Computed values

At the r²SCAN+rVV10 level, a neutral Sn-site vacancy in SnCu2AgSe4 (space group #121) (vs. pure elements, 32 atoms/cell) (remark: doubtful: it includes the strain energy of another functional's geometry) shows a formation enthalpy of 3.56 eV.
According to optB88-vdW, Li replacing Cu in AuCuF5 (space group #15) (substitution level 1/4) (remark: doubtful: the moment doesn't fit the electron count, so bands are partly filled on this k-mesh) has a calculated widest DOS gap near the Fermi level E_F of 0.683 eV and a calculated electronic gap between occupied and empty levels of 0.000 eV.
According to r2SCAN, the (11-20) facet of Cu4Ag2Pt (space group #160) (6.8 Å slab) has a surface energy σ of 1.46 J m⁻².
At the WC level, the (100) facet of AlGaIn2Te4 (space group #5) (7.0 Å slab) shows a valence band maximum below the vacuum level of 5.10 eV.
At the HSEsol level, Rb2SrSn2Se4 (space group C2/m) shows a calculated widest DOS gap near the Fermi level E_F of 1.135 eV and a calculated electronic gap between occupied and empty levels of 1.135 eV.
According to HSE06, K2PtC6N6 (space group P-31m) has a calculated widest DOS gap near the Fermi level E_F of 7.325 eV and a calculated electronic gap between occupied and empty levels of 7.325 eV.
According to PET-OMat-S (machine-learned potential), Cr4MoNb (space group #216) has a mean atomic volume of 13.5 Å³ per atom.
According to HSE06, the (010) surface of NaAuSe2 (space group P21/c) (4.2 Å film) has a surface energy σ of 0.26 J m⁻².
At the HSE06 level, CuPd2Mg (space group #123) shows a D(E) averaged from about 0.4 eV below to about 0.4 eV above E_F of 0.198 states/eV per atom.
According to PBEsol, Pt4Ni3Fe2 (space group #42) has an average nearest-neighbor distance around Ni (CN = 12) of 2.612 Å.
At the r²SCAN-L level, Sn replacing Sb in PtSr2NSb (space group #123) (substitution level 1/6) (remark: doubtful: it includes the strain energy of another functional's geometry) shows a ΔE_sub of 1.08 eV.
At the PBEsol level, MnLaSi (space group #129) shows a D(E) averaged from about 0.4 eV below to about 0.4 eV above E_F of 0.857 states/eV per atom, a spin polarization near the Fermi level of -47.20 % and a highest spin moment of any atom of 1.778 Bohr magnetons. When MnLaSi (P4/nmm) is measured, the ordered moment is 3.27 μB (powder, for Mn, 1.4 K, neutron diffraction).
According to vdW-DF2, Ta replacing Ti (site 1 of 7) in Nb3Ti13 (space group #38) (substitution level 1/26) (remark: doubtful: it includes the strain energy of another functional's geometry) has a ΔE_sub of 0.09 eV.
At the SCAN+rVV10 level, the (010) facet of NiScGe (space group #62) (6.1 Å slab) shows a work function Φ of 4.34 eV.
According to HSE06, AlPd5Pt2 (space group #55) has a D(E) averaged from about 0.4 eV below to about 0.4 eV above E_F of 0.709 states/eV per atom.
At the PBEsol+D3(BJ) level, the (100) facet of Ca2GeP2 (space group #36) (3.8 Å slab) shows a valence band maximum below the vacuum level of 2.91 eV.